Simulation summary

hybrid DFT (HSE06) run on Ti2VO6 (P4_2/mnm), neutral vacant O site (site 2 of 2), calculated in a cell of 36 atoms (remark: doubtful) finished: calculated largest energy gap near the Fermi level = 0.919 eV
r²SCANh run on K4OBr2 (I4/mmm), neutral O vacancy, 35-atom cell finished: calculated largest energy gap near the Fermi level = 1.577 eV, calculated highest occupied to lowest unoccupied eigenvalue gap = 0.552 eV
DFT (r2SCAN) run on CdHg2S2Se (Cmc2_1), As incorporated on the Se sublattice, 1 of 6 replaced finished: calculated largest energy gap near the Fermi level = 0.237 eV, calculated highest occupied to lowest unoccupied eigenvalue gap = 0.000 eV
DD-RSH-CAM run on ordered Ga0.4Al0.6N (R3m) finished: calculated largest energy gap near the Fermi level = 4.938 eV, calculated highest occupied to lowest unoccupied eigenvalue gap = 4.938 eV; vs experiment: Ga0.4Al0.6N (alloy, P63mc): band gap 5.0 eV (film, 10 K, band-edge photoluminescence peak)